Calculated properties

ordered Mg$_{0.5}$Zn$_{0.5}$O (P3m1), +3.6% strain applied along the [0001] axis | WC | calculated smallest direct gap 1.547 eV [lab value: Mg0.5Zn0.5O (alloy, P63mc): band gap = 4.5 eV (film)]
anti-K2NiF4-type Sr$_4$Sb$_2$O | SevenNet-l3i5+D3(BJ) (machine-learned potential) | shear modulus (Hill average) 20.00 GPa | Young's modulus (Hill average) 51.93 GPa | elastic constant C11 76.32 GPa | elastic constant C12 30.09 GPa | elastic constant C13 25.48 GPa | elastic constant C33 71.97 GPa